Simulation summary

r2SCAN meta-GGA gives BaLi4 (I4/mmm) a net magnetic moment of 0.00 μB per atom.

r2SCAN meta-GGA gives C2ScTa (C2/m) a net magnetic moment of 0.00 μB per atom.

optB86b-vdW predicts that BrCsF (P4/mmm) has a net magnetic moment of 0.00 μB per atom.

r2SCAN+D4 gives SbSI (C2/m) a net magnetic moment of 0.00 μB per atom.

r2SCAN+D4 gives Li5N7Ti2 (R-3m) a net magnetic moment of 0.00 μB per atom.

r2SCAN meta-GGA gives BCsH4O4 (P42_12) a net magnetic moment of 0.00 μB per atom.

r2SCAN meta-GGA predicts that P8O17 (Pm) has a net magnetic moment of 0.00 μB per atom.

HSE06 hybrid DFT gives BF4Hg (C2/m) a net magnetic moment of 0.00 μB per atom.

r2SCAN+rVV10 gives indium(II) telluride (P3m1) a net magnetic moment of 0.00 μB per atom.

r2SCAN+rVV10 gives thallium calcium chloride (Pnma) a net magnetic moment of 0.00 μB per atom.

r2SCAN+rVV10 predicts that copper ditelluride (Pnnm) has a net magnetic moment of 0.00 μB per atom.

r2SCAN meta-GGA gives Hf3Sb (I-4) a net magnetic moment of 0.00 μB per atom.

r2SCAN meta-GGA gives Sn2PoTe (P4/mmm) a net magnetic moment of 0.00 μB per atom.

r2SCAN meta-GGA gives ordered Ba0.5Sr0.5AuSi (P-6m2) a net magnetic moment of 0.00 μB per atom.

r2SCAN+rVV10 predicts that Lu2ZnSe4 (Fd-3m) has a net magnetic moment of 0.00 μB per atom.

r2SCAN+rVV10 gives Li2O6TeW (P3) a net magnetic moment of 0.00 μB per atom.

r2SCAN+rVV10 gives alpha-lead(II) orthovanadate a net magnetic moment of 0.00 μB per atom.

Measurements on P2Pd2Tb (I4/mmm) find a saturation moment per atom of 1.8 μB (single crystal, in a saturating field, 2 K, extraction magnetometry). r2SCAN meta-GGA predicts that P2Pd2Tb (P4/nmm) (remark: 4f moments left out) has a net magnetic moment of 0.00 μB per atom.

r2SCAN meta-GGA predicts that LiMgPO4 (Pnma) has a net magnetic moment of 0.00 μB per atom.

r2SCAN meta-GGA predicts that Au5Ca2Sr (Amm2) has a net magnetic moment of 0.00 μB per atom.

r2SCAN+rVV10 gives SrPrTeBr3 (P4mm) (remark: 4f moments left out) a net magnetic moment of 0.00 μB per atom.

r2SCAN meta-GGA predicts that ordered BaSn0.5Ge0.5O3 (Fm-3m) has a net magnetic moment of 0.00 μB per atom.

r2SCAN+rVV10 predicts that cupric telluride (F-43m) has a net magnetic moment of 0.00 μB per atom.

r2SCAN meta-GGA predicts that Sr2AsCl (R-3m) has a net magnetic moment of 0.00 μB per atom.

HSE06 hybrid DFT predicts that Li5SbO5 (C2/m) has a net magnetic moment of 0.00 μB per atom.

r2SCAN+rVV10 gives InMo3Se3 (P6_3/m) a net magnetic moment of 0.00 μB per atom.

r2SCAN meta-GGA predicts that CaHPd (Pmma) has a net magnetic moment of 0.00 μB per atom.

r2SCAN meta-GGA gives tetragonal LaOCl (P4/nmm) a net magnetic moment of 0.00 μB per atom.

DFT (PBEsol) gives Be2Pd5Sc (I4/mmm) a net magnetic moment of 0.00 μB per atom.

r2SCAN meta-GGA gives LiMgSb2Y (P3m1) a net magnetic moment of 0.00 μB per atom.

HSE06 hybrid DFT predicts that InSnSr (P6_3mc) has a net magnetic moment of 0.00 μB per atom.

r2SCAN meta-GGA gives Ta2NbO3 (P4/mmm) a net magnetic moment of 0.00 μB per atom.